DFT results

Compound & Space group & System & Theory & Remark & Highest phonon wavenumber at q = 0 (without LO–TO splitting) [cm⁻¹] & measured \\
\hline
orthorhombic lutetium tantalate & Cmc2$_{1}$, #36 & lattice parameters set to LaTaO$_{4}$ values & GGA-PBEsol & without LO-TO splitting & 870 & - \\
trigonal La$_{3}$In$_{2}$Ga intermetallic & P-3m1, #164 & +1.5% strain along the [11-20] axis, no transverse cell relaxation & r²SCAN & without LO-TO splitting & 141 & - \\
CsCl-type PdAl & - & - & GGA-PBEsol & doubtful: the cell isn't fully relaxed; without LO-TO splitting & 238 & - \\
rhombohedral aluminum nitride & R3m, #160 & - & r²SCAN & without LO-TO splitting & 876 & AlN (F-43m): highest zone-centre phonon = 646 cm⁻¹ (film, infrared spectroscopic ellipsometry) \\
tetragonal scandium manganese silicide ScMn$_{2}$Si$_{2}$ & I4/mmm, #139 & lattice parameters set to DyMn$_{2}$Si$_{2}$ values & MACE-MPA-0 (machine-learned potential) & without LO-TO splitting & 351 & - \\
tetragonal K$_{2}$Na$_{2}$SeTe & P4mm, #99 & - & LDA & without LO-TO splitting & 207 & - \\
orthorhombic potassium copper chloride K$_{2}$CuCl & Cmcm, #63 & lattice parameters set to K$_{2}$CuBr values & GGA-PBEsol & doubtful: a control may not isolate what it is meant to, or may not be quite as described; without LO-TO splitting & 232 & - \\
L12 Ni3Ge & Pm-3m & -1.5% biaxial strain in the (111) plane & HSE & without LO-TO splitting & 320 & - \\
hexagonal strontium selenide & P6$_{3}$/mmc, #194 & - & GGA-PBEsol & without LO-TO splitting & 183 & - \\
VPd3 & Pm-3m & +0.8% biaxial strain in the (111) plane & SevenNet-0 (machine-learned potential) & not the ground state; without LO-TO splitting & 178 & - \\
orthorhombic calcium cadmium oxide CaCdO$_{2}$ & Pnma, #62 & - & r²SCAN & without LO-TO splitting & 598 & - \\
tetragonal Pb$_{5}$SSe$_{3}$Te & I4mm, #107 & [001] axis strained uniaxially by -0.75% & r²SCAN & without LO-TO splitting & 201 & - \\